formula, symmetry, case, method, volume [Å³ per atom], lab value
cubic Fe3In, Fm-3m, -, GGA-PBEsol, 13.1, -
tetragonal Hg2CdTe3, I4/mmm, -, HSE06, 28.1, -
orthorhombic ScSnBr5, Immm, -, GGA-PBEsol, 34.9, -
tetragonal Ca2IrZnC, P4/mmm, pressure: 5 GPa, PET-OMat-S (machine-learned potential), 18.9, -
orthorhombic trichromium dicarbide, -, -, GGA-PBEsol, 8.5, volume 8.98 Å³/atom (diffraction)
tetragonal Pt2CuGa, P4/mmm, -, LDA, 13.5, -
orthorhombic Cd2HgZnSe4, Amm2, -, HSE06, 27.6, -
tetragonal Au6InSb, I4/mmm, -, SevenNet-0 (machine-learned potential), 20.2, -
La2ScFeO6, P-6m2, -, MS2, 18.0, -
monoclinic TiPd2Au4, C2/m, -, BEEF-vdW, 17.2, -
tetragonal Sr2STe, P4/nmm, -, HSE06, 36.7, -
Ag2CdSnTeS2Se, Cm, -, r²SCAN, 27.5, -
orthorhombic Hf4C3Se, Cmmm, -, MACE-MPA-0 (machine-learned potential), 14.2, -
orthorhombic Ti2Ag, Fmmm, -, SevenNet-l3i5 (machine-learned potential), 17.4, -
hexagonal CeNiSi, P63/mmc, -, SevenNet-0 (machine-learned potential), 18.8, -
Hg2Zn4S2Te3Se, Cm, -, PET-OMat-S+D3(BJ) (machine-learned potential), 26.4, -
rhombohedral Ag6SeO6, R-3, (11-20)-plane biaxial strain: +2%, r²SCAN, 13.9, -
rhombohedral Li2CaMgF6, R3, -, GGA-PBEsol, 11.1, -
rhombohedral ScNi2TaO6, R3, -, HSE06, 10.8, -
tetragonal Ta2Mo3, I4/mmm, -, HSE06, 16.3, -
monoclinic C12H32N2O9, C2, -, optB88-vdW, 7.7, "volume 8.25 Å³/atom (120 K, diffraction)"
tetragonal Sc4ZrCd5, P4/mmm, -, HSE06, 21.9, -
rhombohedral Ag3Pd3Sn2, R3m, -, GGA-PBEsol, 16.7, -
CdHgSSe, P3m1, -2.4% biaxial strain in the (0001) plane, PBEsol+D3(BJ), 25.9, -